DFT results

orthorhombic C6N6OsZn2 (Immm, #71)
functional: r2SCAN+rVV10
remark: without LO-TO splitting
highest Γ-point phonon frequency: 2249 cm⁻¹

cubic Al18Hf2ThW2 (Fd-3m, #227)
functional: r2SCAN
magnetization M: 0.00 μ_B/atom

monoclinic Pt2Sc3Y2 (C2/c, #15)
functional: r2SCAN, from the Fermi surface
⟨ωp⟩: 1.90 eV

rhombohedral AcKO2 (R-3m, #166)
functional: r2SCAN
average electron effective mass: 0.41 m_0

tetragonal Ag4InPdZn4 (P4mm, #99)
functional: r2SCAN
E_form: -0.13 eV/atom

Ga2Te3 (Cc)
functional: r2SCAN+rVV10
volume: 31.2 A^3/atom

RhSi (Pm-3m)
functional: PBEsol
volume: 12.8 A^3/atom
experiment: RhSi (P21/c): volume = 13.04 Å³/atom (diffraction)

orthorhombic BaFe2O5Tb (Pmma, #51)
functional: r2SCAN
E_form: -2.56 eV/atom

B2 RuZr (Pm-3m, #221)
functional: r2SCAN
flat-surface solar absorptance: 45 %
LSPR quality factor −ε′/ε″ (λ = 633 nm): 0.00
spectral reflectance at 633 nm: 54 %
visible light transmittance of a film 10 nm thick: 22 %
difference in reflectivity between polarization directions at a wavelength of 633 nm: 0 points
avg. imaginary dielectric constant from band-to-band transitions (800–2500 nm): 29.4

cubic Ba7Cl16Pb (Fm-3m, #225)
functional: r2SCAN+rVV10
volume: 31.7 A^3/atom

orthorhombic MgSSe (Pmn2_1, #31)
functional: r2SCAN+rVV10
ρ: 3.56 g/cc
energy above the convex hull of competing phases: 115 meV/atom
cohesive energy Ec: 3.55 eV/atom

cubic GePtTh (F-43m, #216)
functional: r2SCAN, of the electrons alone
refractive index (RI): 4.945
optical anisotropy Δn: 0.000